Relaxed structures from a DFT study of interstitial Pd in CdTe (F-43m)

They can include metastable forms and reference structures, such as a clean host or a free molecule. Learned potentials proposed many of the starting structures, and made any amorphous part.

A periodic cell (Cd27PdTe27, charge +4), relaxed in HSE06:
55
Lattice="9.7754 0 -9.7754 0 9.7754 -9.7754 9.7754 9.7754 0" pbc="T T T"
Cd 9.806 9.802 -19.411
Te 11.449 11.424 -17.913
Te 14.671 14.694 -17.913
Te 17.899 17.911 -17.946
Cd 9.79 6.556 -16.296
Cd 16.277 13.054 -16.316
Te 11.397 8.146 -14.681
Te 8.136 11.392 -14.686
Te 14.647 11.415 -14.701
Te 11.4 14.635 -14.708
Te 17.912 14.663 -14.697
Te 14.655 17.919 -14.698
Cd 13.017 6.554 -13.059
Cd 9.765 9.787 -13.068
Cd 12.988 13.013 -13.07
Cd 9.782 3.418 -13.006
Cd 6.539 6.558 -13.043
Cd 3.412 9.805 -13.013
Te 17.89 11.332 -11.478
Te 14.641 14.656 -11.484
Te 11.295 17.89 -11.53
Te 11.429 4.923 -11.383
Te 14.642 8.139 -11.412
Te 8.147 8.153 -11.43
Te 4.905 11.436 -11.369
Te 11.382 11.39 -11.441
Te 8.109 14.64 -11.418
Cd 13.048 3.311 -9.766
Cd 9.769 6.576 -9.796
Cd 6.547 9.786 -9.803
Cd 13 9.796 -9.825
Cd 9.763 13.025 -9.837
Cd 6.44 3.389 -9.684
Cd 3.345 6.492 -9.716
Te 8.18 4.894 -8.163
Te 4.896 8.168 -8.167
Te 11.408 8.157 -8.164
Te 8.128 11.429 -8.174
Te 14.647 11.38 -8.18
Te 11.358 14.664 -8.193
Cd 3.373 3.403 -6.615
Cd 6.504 6.519 -6.561
Cd 9.711 9.763 -6.615
Cd 6.523 0.035 -6.532
Cd 9.754 3.241 -6.53
Cd 13.002 6.54 -6.534
Cd 3.254 9.768 -6.515
Te 4.897 4.904 -4.874
Te 8.12 8.14 -4.933
Te 11.363 11.371 -4.935
Cd 9.674 6.42 -3.37
Cd 6.52 3.246 -3.295
Cd 6.415 9.731 -3.345
Pd 10.386 10.412 -2.685
Cd 6.5 6.533 -0.038

A periodic cell (Cd27PdTe27, charge +3, atomic moments summing to 2.1 μB), relaxed in HSE06:
55
Lattice="9.7754 0 -9.7754 0 9.7754 -9.7754 9.7754 9.7754 0" pbc="T T T"
Te 14.679 14.6 -17.977
Te 11.426 11.372 -17.943
Te 17.921 17.856 -17.941
Te 11.4 8.108 -14.672
Te 14.671 11.354 -14.714
Te 17.953 14.603 -14.71
Te 8.148 11.397 -14.645
Te 11.372 14.716 -14.621
Te 14.613 17.925 -14.634
Pd 13.698 15.605 -13.718
Cd 6.684 6.494 -13.071
Cd 9.782 9.748 -13.058
Cd 13.033 12.869 -13.053
Te 17.916 11.377 -11.457
Te 11.403 4.858 -11.428
Te 8.143 8.142 -11.395
Te 14.653 8.112 -11.425
Te 4.895 11.379 -11.424
Te 11.376 11.373 -11.401
Te 8.13 14.625 -11.418
Te 14.606 14.699 -11.399
Te 11.361 17.935 -11.377
Cd 9.791 6.498 -9.806
Cd 6.49 9.791 -9.766
Cd 13.044 9.756 -9.806
Cd 19.502 9.793 -9.755
Cd 9.748 13.044 -9.771
Cd 6.62 3.162 -9.729
Cd 3.18 6.576 -9.715
Te 4.889 8.126 -8.15
Te 11.376 8.149 -8.167
Te 8.148 11.369 -8.168
Te 14.633 11.39 -8.163
Te 11.4 14.621 -8.158
Te 8.143 4.899 -8.147
Cd 13.055 6.506 -6.702
Cd 6.635 0.063 -6.639
Cd 9.736 3.169 -6.617
Cd 3.25 3.271 -6.508
Cd 6.487 6.527 -6.502
Cd 3.236 9.741 -6.521
Cd 9.749 9.791 -6.507
Cd 6.517 13.017 -6.541
Cd 9.802 16.276 -6.531
Te 4.878 4.867 -4.9
Te 8.126 8.133 -4.906
Te 11.406 11.38 -4.915
Cd 6.485 3.275 -3.263
Cd 3.252 6.51 -3.268
Cd 6.488 9.756 -3.268
Cd 9.8 13.018 -3.274
Cd 3.184 0.043 -3.202
Cd 9.688 6.588 -3.187
Cd 3.246 3.239 -0.043
Cd 6.506 6.504 -0.037

A periodic cell (Cd27PdTe27, charge +2), relaxed in HSE06:
55
Lattice="9.7754 0 -9.7754 0 9.7754 -9.7754 9.7754 9.7754 0" pbc="T T T"
Te 11.414 11.413 -17.93
Te 14.666 14.687 -17.925
Te 17.912 17.893 -17.939
Cd 16.276 13.046 -16.317
Te 11.396 8.14 -14.688
Te 8.137 11.391 -14.686
Te 14.642 11.407 -14.705
Te 11.404 14.65 -14.702
Te 17.911 14.65 -14.683
Te 14.662 17.907 -14.693
Cd 13.023 6.547 -13.065
Cd 9.764 9.773 -13.065
Cd 13.001 13.013 -13.073
Cd 9.798 3.412 -12.994
Cd 6.532 6.54 -13.046
Te 17.864 11.364 -11.473
Te 14.628 14.666 -11.47
Te 11.364 17.868 -11.474
Te 11.436 4.928 -11.373
Te 8.139 8.148 -11.425
Te 14.642 8.141 -11.418
Te 4.895 11.425 -11.405
Te 11.382 11.393 -11.444
Te 8.124 14.653 -11.419
Cd 13.049 3.282 -9.767
Cd 9.763 6.569 -9.783
Cd 6.528 9.792 -9.803
Cd 13.005 9.794 -9.823
Cd 9.76 13.019 -9.823
Cd 9.731 0.048 -9.696
Cd 6.464 3.402 -9.742
Cd 3.312 6.524 -9.748
Te 8.169 4.894 -8.152
Te 4.895 8.163 -8.164
Te 11.408 8.162 -8.166
Te 8.126 11.42 -8.175
Te 14.658 11.392 -8.182
Te 11.372 14.667 -8.201
Cd 3.334 3.407 -6.6
Cd 9.728 9.768 -6.591
Cd 6.523 0.021 -6.539
Cd 9.766 3.245 -6.524
Cd 0.006 6.523 -6.516
Cd 6.514 6.54 -6.545
Cd 13.01 6.533 -6.54
Cd 3.244 9.774 -6.531
Te 4.905 4.9 -4.881
Te 8.14 8.142 -4.916
Te 11.36 11.402 -4.946
Cd 3.356 0.063 -3.321
Cd 6.528 3.249 -3.281
Cd 9.718 6.446 -3.333
Cd 6.435 9.737 -3.334
Pd 10.42 10.387 -2.63
Cd 6.499 6.527 -0.034

A periodic cell (Cd27PdTe27, charge +2, atomic moments summing to 1.7 μB), relaxed in DD-RSH-CAM:
55
Lattice="9.7754 0 -9.7754 0 9.7754 -9.7754 9.7754 9.7754 0" pbc="T T T"
Cd 9.782 9.786 -19.403
Te 11.432 11.424 -17.916
Te 14.658 14.69 -17.926
Te 17.894 17.897 -17.939
Cd 9.788 6.54 -16.296
Cd 13.024 9.771 -16.293
Te 11.395 8.146 -14.681
Te 8.141 11.396 -14.682
Te 14.642 11.417 -14.696
Te 11.4 14.645 -14.702
Te 17.886 14.673 -14.71
Te 14.654 17.91 -14.704
Cd 13.014 6.543 -13.056
Cd 9.763 9.774 -13.061
Cd 12.993 13.014 -13.068
Cd 9.755 3.464 -13.018
Cd 6.524 6.553 -13.045
Cd 3.431 9.811 -13.041
Te 17.889 11.345 -11.467
Te 14.644 14.658 -11.472
Te 11.328 17.9 -11.504
Te 11.425 4.924 -11.377
Te 14.641 8.137 -11.417
Te 8.143 8.15 -11.427
Te 4.91 11.44 -11.378
Te 11.384 11.394 -11.443
Te 8.123 14.651 -11.42
Cd 13.044 3.292 -9.765
Cd 9.771 6.572 -9.786
Cd 6.54 9.783 -9.799
Cd 12.999 9.782 -9.83
Cd 9.766 13.02 -9.833
Cd 6.458 3.381 -9.71
Cd 3.345 6.499 -9.73
Te 8.178 4.9 -8.158
Te 4.896 8.175 -8.161
Te 11.408 8.164 -8.164
Te 8.129 11.434 -8.18
Te 14.655 11.375 -8.183
Te 11.367 14.672 -8.196
Cd 3.373 3.406 -6.623
Cd 6.512 6.525 -6.552
Cd 9.714 9.763 -6.614
Cd 6.486 13.033 -6.553
Cd 6.527 0.025 -6.525
Cd 9.761 3.246 -6.526
Cd 12.996 6.522 -6.543
Te 4.903 4.908 -4.873
Te 8.131 8.151 -4.929
Te 11.366 11.39 -4.932
Cd 9.689 6.427 -3.361
Cd 6.527 3.248 -3.285
Cd 6.417 9.721 -3.344
Pd 10.391 10.416 -2.683
Cd 6.495 6.514 -0.041

A periodic cell (Cd27PdTe27, charge +1, atomic moments summing to 0.9 μB), relaxed in DD-RSH-CAM with forces of up to 0.10 eV/Å left:
55
Lattice="9.7754 0 -9.7754 0 9.7754 -9.7754 9.7754 9.7754 0" pbc="T T T"
Te 14.67 14.602 -17.972
Te 11.412 11.365 -17.941
Te 17.925 17.849 -17.937
Te 11.396 8.114 -14.659
Te 8.156 11.402 -14.666
Te 14.637 11.385 -14.671
Te 17.946 14.591 -14.69
Te 11.335 14.677 -14.675
Te 14.655 17.938 -14.676
Pd 13.674 15.591 -13.708
Cd 6.64 6.517 -13.097
Cd 9.762 9.742 -13.046
Cd 16.256 9.766 -13.038
Cd 12.972 12.922 -13.012
Te 11.403 4.854 -11.422
Te 8.139 8.128 -11.392
Te 14.648 8.118 -11.414
Te 4.902 11.386 -11.428
Te 11.355 11.358 -11.378
Te 17.921 11.366 -11.431
Te 8.139 14.641 -11.426
Te 14.638 14.662 -11.368
Te 11.388 17.927 -11.404
Cd 6.602 3.221 -9.77
Cd 9.786 6.49 -9.808
Cd 13.036 9.749 -9.782
Cd 6.505 9.777 -9.776
Cd 19.523 9.762 -9.764
Cd 9.748 13.047 -9.766
Cd 3.212 6.561 -9.73
Te 8.132 4.906 -8.15
Te 11.367 8.137 -8.169
Te 8.142 11.38 -8.162
Te 14.653 11.404 -8.176
Te 11.403 14.636 -8.152
Te 4.885 8.144 -8.143
Cd 13.079 6.533 -6.67
Cd 6.621 0.059 -6.634
Cd 9.748 3.211 -6.618
Cd 3.264 3.263 -6.517
Cd 0.018 6.49 -6.508
Cd 6.493 6.526 -6.507
Cd 3.24 9.748 -6.509
Cd 9.761 9.781 -6.519
Cd 6.502 13.004 -6.529
Te 4.881 4.875 -4.899
Te 8.117 8.156 -4.904
Te 11.415 11.382 -4.916
Cd 6.502 3.266 -3.277
Cd 3.253 6.497 -3.263
Cd 9.803 12.993 -3.262
Cd 3.235 0.024 -3.243
Cd 9.711 6.576 -3.233
Cd 3.245 3.22 -0.041
Cd 6.505 6.495 -0.035

A periodic cell (Cd27PdTe27), relaxed in DD-RSH-CAM:
55
Lattice="9.7754 0 -9.7754 0 9.7754 -9.7754 9.7754 9.7754 0" pbc="T T T"
Te 11.422 11.38 -17.937
Te 14.671 14.648 -17.941
Te 17.943 17.891 -17.943
Cd 16.277 13.05 -16.272
Te 11.405 8.137 -14.663
Te 8.147 11.393 -14.666
Te 14.668 11.38 -14.661
Te 11.342 14.642 -14.681
Te 17.934 14.653 -14.666
Te 14.672 17.986 -14.682
Pd 13.73 15.591 -13.727
Cd 6.559 6.535 -13.035
Cd 13.033 6.519 -13.031
Cd 9.781 9.778 -13.037
Cd 13.036 12.992 -13.019
Te 11.404 4.879 -11.406
Te 14.663 8.136 -11.406
Te 8.151 8.152 -11.397
Te 4.894 11.402 -11.406
Te 11.396 11.393 -11.394
Te 17.937 11.382 -11.422
Te 8.149 14.653 -11.407
Te 11.417 17.911 -11.411
Te 14.678 14.657 -11.333
Cd 6.564 3.217 -9.766
Cd 3.255 6.532 -9.755
Cd 9.777 6.519 -9.778
Cd 6.52 9.79 -9.767
Cd 13.038 9.773 -9.777
Cd 9.77 13.041 -9.765
Cd 9.791 19.544 -9.788
Te 11.397 8.145 -8.152
Te 14.664 11.393 -8.151
Te 8.144 4.882 -8.149
Te 4.896 8.146 -8.139
Te 8.14 11.409 -8.135
Te 11.405 14.652 -8.142
Cd 6.573 0.012 -6.573
Cd 9.763 3.216 -6.566
Cd 13.038 6.522 -6.564
Cd 3.264 3.261 -6.515
Cd 0.011 6.51 -6.511
Cd 6.518 6.521 -6.509
Cd 3.266 9.771 -6.51
Cd 9.774 9.786 -6.517
Te 4.886 4.881 -4.887
Te 8.149 8.141 -4.891
Te 11.403 11.403 -4.894
Cd 3.255 0.02 -3.255
Cd 0.01 3.265 -3.265
Cd 6.519 3.266 -3.26
Cd 9.777 6.525 -3.255
Cd 6.519 9.765 -3.262
Cd 3.265 3.261 -0.01
Cd 6.518 6.51 -0.012

A periodic cell (Cd27PdTe27, charge +4), relaxed in DD-RSH-CAM with forces of up to 0.10 eV/Å left:
55
Lattice="9.7754 0 -9.7754 0 9.7754 -9.7754 9.7754 9.7754 0" pbc="T T T"
Cd 9.82 9.799 -19.361
Te 11.459 11.441 -17.896
Te 14.667 14.691 -17.917
Te 17.891 17.901 -17.941
Cd 9.792 6.557 -16.3
Cd 13.036 9.777 -16.278
Cd 16.272 13.048 -16.324
Te 11.396 8.149 -14.677
Te 8.136 11.394 -14.684
Te 14.651 11.42 -14.689
Te 11.398 14.645 -14.696
Te 17.904 14.669 -14.712
Te 14.659 17.909 -14.708
Cd 13.021 6.559 -13.056
Cd 9.764 9.791 -13.067
Cd 12.987 13.02 -13.069
Cd 9.761 3.44 -13.017
Cd 6.54 6.556 -13.048
Cd 3.444 9.779 -13.01
Te 17.923 11.31 -11.47
Te 14.642 14.661 -11.48
Te 11.273 17.926 -11.53
Te 11.427 4.92 -11.385
Te 14.641 8.141 -11.411
Te 8.147 8.151 -11.431
Te 4.91 11.436 -11.37
Te 11.382 11.392 -11.443
Te 8.116 14.643 -11.419
Cd 13.056 3.315 -9.769
Cd 9.775 6.577 -9.801
Cd 6.552 9.791 -9.804
Cd 12.994 9.797 -9.829
Cd 9.762 13.027 -9.84
Cd 6.438 3.376 -9.681
Cd 3.344 6.483 -9.701
Te 8.183 4.894 -8.169
Te 4.893 8.176 -8.167
Te 11.407 8.154 -8.164
Te 8.132 11.427 -8.173
Te 14.645 11.373 -8.183
Te 11.355 14.661 -8.193
Cd 3.356 3.379 -6.611
Cd 6.489 6.501 -6.568
Cd 9.703 9.751 -6.616
Cd 6.527 0.031 -6.532
Cd 9.758 3.255 -6.519
Cd 12.996 6.534 -6.538
Te 11.375 11.378 -4.95
Te 4.886 4.894 -4.873
Te 8.104 8.134 -4.944
Cd 9.664 6.434 -3.379
Cd 6.528 3.253 -3.292
Cd 6.42 9.73 -3.343
Pd 10.389 10.415 -2.726
Cd 6.498 6.53 -0.043

A periodic cell (Cd27PdTe27, charge +3, atomic moments summing to 2.5 μB), relaxed in DD-RSH-CAM with forces of up to 0.10 eV/Å left:
55
Lattice="9.7754 0 -9.7754 0 9.7754 -9.7754 9.7754 9.7754 0" pbc="T T T"
Te 14.679 14.6 -17.977
Te 11.425 11.373 -17.942
Te 17.921 17.855 -17.939
Te 11.401 8.106 -14.672
Te 14.672 11.353 -14.714
Te 17.952 14.601 -14.711
Te 8.147 11.399 -14.646
Te 11.377 14.715 -14.619
Te 14.615 17.921 -14.635
Pd 13.706 15.6 -13.725
Cd 6.696 6.497 -13.067
Cd 9.781 9.747 -13.06
Cd 13.031 12.86 -13.051
Te 17.916 11.378 -11.456
Te 11.405 4.857 -11.428
Te 8.148 8.147 -11.387
Te 14.654 8.112 -11.424
Te 4.896 11.381 -11.424
Te 11.37 11.371 -11.396
Te 8.129 14.626 -11.418
Te 14.605 14.698 -11.403
Te 11.363 17.936 -11.377
Cd 9.791 6.495 -9.806
Cd 6.488 9.793 -9.764
Cd 13.046 9.756 -9.806
Cd 19.501 9.792 -9.754
Cd 9.745 13.047 -9.769
Cd 6.617 3.166 -9.732
Cd 3.178 6.575 -9.712
Te 4.89 8.125 -8.15
Te 11.37 8.154 -8.172
Te 8.149 11.37 -8.169
Te 14.633 11.392 -8.162
Te 11.4 14.62 -8.155
Te 8.14 4.899 -8.145
Cd 13.051 6.508 -6.713
Cd 6.632 0.06 -6.637
Cd 9.738 3.172 -6.614
Cd 3.25 3.271 -6.507
Cd 6.486 6.528 -6.502
Cd 3.235 9.74 -6.523
Cd 9.747 9.793 -6.506
Cd 6.518 13.015 -6.544
Cd 9.8 16.275 -6.531
Te 4.878 4.867 -4.899
Te 8.126 8.132 -4.908
Te 11.406 11.381 -4.916
Cd 6.485 3.275 -3.264
Cd 3.253 6.509 -3.267
Cd 6.491 9.756 -3.269
Cd 9.8 13.017 -3.274
Cd 3.184 0.047 -3.201
Cd 9.687 6.59 -3.186
Cd 3.246 3.238 -0.043
Cd 6.507 6.504 -0.035

A periodic cell (Cd27PdTe27, charge +2), relaxed in DD-RSH-CAM:
55
Lattice="9.7754 0 -9.7754 0 9.7754 -9.7754 9.7754 9.7754 0" pbc="T T T"
Cd 13.049 13.045 -19.545
Cd 9.722 9.819 -19.446
Te 11.413 11.415 -17.927
Te 14.661 14.679 -17.931
Te 17.905 17.889 -17.936
Cd 13.018 9.776 -16.304
Cd 9.772 13.024 -16.294
Te 11.397 8.143 -14.685
Te 8.142 11.393 -14.685
Te 14.641 11.41 -14.703
Te 11.405 14.654 -14.697
Te 17.899 14.662 -14.697
Te 14.664 17.9 -14.699
Cd 13.031 6.556 -13.061
Cd 3.38 9.826 -13.103
Cd 9.763 9.77 -13.063
Cd 6.536 13.023 -13.054
Cd 13.002 13.012 -13.072
Cd 9.798 3.47 -13.004
Cd 6.533 6.54 -13.04
Te 17.896 11.369 -11.494
Te 14.632 14.665 -11.467
Te 11.369 17.871 -11.461
Te 11.444 4.944 -11.364
Te 8.14 8.149 -11.426
Te 14.65 8.152 -11.416
Te 4.898 11.423 -11.408
Te 11.383 11.396 -11.447
Te 8.13 14.657 -11.419
Cd 9.762 6.574 -9.779
Cd 6.523 9.787 -9.807
Cd 13 9.793 -9.829
Cd 9.76 13.014 -9.828
Cd 6.465 3.404 -9.737
Cd 3.312 6.515 -9.739
Te 8.174 4.896 -8.151
Te 4.893 8.165 -8.162
Te 11.41 8.168 -8.163
Te 8.123 11.421 -8.182
Te 14.656 11.39 -8.18
Te 11.367 14.664 -8.198
Cd 3.325 3.403 -6.596
Cd 9.709 9.756 -6.601
Cd 6.526 0.021 -6.531
Cd 0.011 6.527 -6.516
Cd 6.505 6.53 -6.547
Cd 13.007 6.522 -6.55
Cd 6.496 13.034 -6.548
Te 4.902 4.897 -4.877
Te 8.135 8.138 -4.918
Te 11.333 11.394 -4.924
Cd 9.718 6.45 -3.334
Cd 6.438 9.735 -3.342
Pd 10.413 10.372 -2.647
Cd 6.496 6.518 -0.038
